RhNbI7 (space group C2/m)
functional: r2SCAN+rVV10
average volume per atom: 34 Å³/atom

YP3O9 (space group Cc)
functional: r2SCAN0
average volume per atom: 15 Å³/atom
lab value: YP3O9 (P21/m): volume = 14.33 Å³/atom (diffraction)

Li2PdPb (space group F-43m)
functional: PBE
average volume per atom: 17 Å³/atom

LiAgCrF6 (space group C2/c)
functional: r2SCAN+U
average volume per atom: 12 Å³/atom

LaCeTeF4 (space group P6_3mc)
functional: r2SCAN+U
average volume per atom: 18 Å³/atom

B8 baria
functional: r²SCAN
average volume per atom: 21 Å³/atom

NaVBr3 (space group R32)
functional: r2SCAN+rVV10
average volume per atom: 26 Å³/atom

Sc4Mg2NiSi3 (space group Amm2)
functional: r²SCAN
average volume per atom: 18 Å³/atom

ZnGaBS4 (space group I-4)
functional: HSEsol
average volume per atom: 18 Å³/atom

Na2SiN2 (space group Ibam)
functional: r2SCAN+rVV10
average volume per atom: 12 Å³/atom

PbTaS2 (space group P6_3/mmc)
functional: r²SCAN
average volume per atom: 22 Å³/atom

La2MgTcO6 (space group P2_1/c)
functional: r²SCAN
average volume per atom: 13 Å³/atom

KLiCd3S4 (space group I-4m2)
functional: HSEsol
average volume per atom: 24 Å³/atom

SrLa2Se4 (space group I-42d)
functional: r²SCAN
average volume per atom: 28 Å³/atom

GdTeI6 (space group P1)
functional: r²SCAN
average volume per atom: 47 Å³/atom

Li3Ti5Al8 (space group P4/mmm)
functional: r²SCAN
average volume per atom: 16 Å³/atom

VO2 (vanadium(IV) oxide) (space group R-3)
functional: r²SCAN
average volume per atom: 13 Å³/atom
lab value: VO2 (P21/c): volume = 9.84 Å³/atom (diffraction)

MgVO2 (space group R-3m)
functional: PBE
average volume per atom: 10 Å³/atom

K5CoO2S (space group P4/mmm)
functional: r2SCAN+rVV10
average volume per atom: 26 Å³/atom

EuRh2H4 (space group I41/a)
functional: r²SCAN
average volume per atom: 10 Å³/atom

MgCO3 (magnesium carbonate) (space group P6_3/mmc)
functional: r2SCAN+rVV10
average volume per atom: 11 Å³/atom
lab value: MgCO3 (R-3c): volume = 9.29 Å³/atom (diffraction)

PaCo2Si2 (space group I4/mmm)
functional: r²SCAN
average volume per atom: 15 Å³/atom

HfTa2VO6 (space group P1), NM calculation
functional: PBE
average volume per atom: 14 Å³/atom

Li2ZrN2 (lithium zirconium nitride) (space group P-3m1)
functional: r²SCAN
average volume per atom: 10 Å³/atom

K2Pt3S4 (space group R-3m)
functional: HSE06
average volume per atom: 26 Å³/atom

NaTaB2O6 (space group P21)
functional: HSE06
average volume per atom: 13 Å³/atom

LiSrCa3C6N3 (space group R3m)
functional: r²SCAN
average volume per atom: 13 Å³/atom

double perovskite Cs2AgGaBr6
functional: HSEsol
average volume per atom: 31 Å³/atom

HfTaRh4B4 (space group P1)
functional: r²SCAN
average volume per atom: 12 Å³/atom

V2MoO6 (space group P42/mnm)
functional: r2SCAN+U
average volume per atom: 10 Å³/atom

AgBiS2 (silver bismuth sulphide) (space group P-3m1)
functional: r2SCAN+D4
average volume per atom: 22 Å³/atom

LaAgGa (space group Imm2)
functional: r²SCAN
average volume per atom: 24 Å³/atom